Simulation summary

alpha-ZrNI was studied in a calculation of effective masses (r2SCAN on HSE06+D3's structure, without spin-orbit coupling), where its mean hole mass equals 0.43 mₑ, its density-of-states mass of the electrons equals 1.26 mₑ, its electron mass in the lightest direction equals 0.30 mₑ, its electrons' distance to the next band at their edge equals 1.80 eV, its density-of-states mass of the holes equals 0.64 mₑ and its hole mass in the lightest direction equals 0.18 mₑ.
BaPdAl (Pbcm) was studied in r2SCAN meta-GGA, where its share of sunlight that a flat surface absorbs equals 44 %, its plasmonic quality −ε1/ε2 at 633 nm equals 0.24, its reflectance at 633 nm equals 60 %, its transmittance of daylight through a film 10 nm thick equals 29 % and its contrast of the reflectance between polarisations at 633 nm equals 18 points.
As measured, MgS (Fm-3m) has a formation enthalpy of -346 kJ/mol (298.15 K). zincblende MgS was studied in r2SCAN meta-GGA, where its formation energy equals -1.65 eV/atom.
Within spin-polarised G0W0@HSE06, CaMn2Sb2 (P-3m1, trigonal) (start: HSE06) is found to have a margin from the conduction edge up to the lowest empty d level by G0W0 from HSE06 of 0.00 eV.
When TiOF2 (cubic, Pm-3m) is measured, the band gap is 2.97 eV (powder, UV-Vis diffuse reflectance). Within HSE06 hybrid DFT, TiOF2 (Cc) is found to have a calculated band gap of 4.25 eV.
Within r2SCAN+rVV10, Na4PbSb2 (R-3m, rhombohedral) is found to have a net magnetic moment of 0.00 μB/atom.
SrIn2P2 (R-3m, rhombohedral) was studied in r2SCAN meta-GGA, where its mean electron effective mass equals 0.11 m_e.
Mg2Zn (I4/mmm) was studied in r2SCAN meta-GGA, where its net magnetic moment equals 0.00 μB/atom.